Simulation summary

SmZn5 (space group P6/mmm) was studied in DFT (r2SCAN), where its volume per atom equals 17.4 A^3/atom. When it is measured, the volume is 17.68 Å³/atom (diffraction).
Within DFT (r2SCAN), MoCu12 (space group Im-3) is found to have an E_form of 0.28 eV per atom.
La4SbP2Te (space group P2/m) was studied in hybrid DFT (HSE06), where its θD from the mean sound velocity equals 277.0 K.
Within r2SCAN+D3(BJ), Mo3Se4Te2 (space group P3m1) (at 3 gigapascals) is found to have a volume per atom of 21.4 A^3/atom.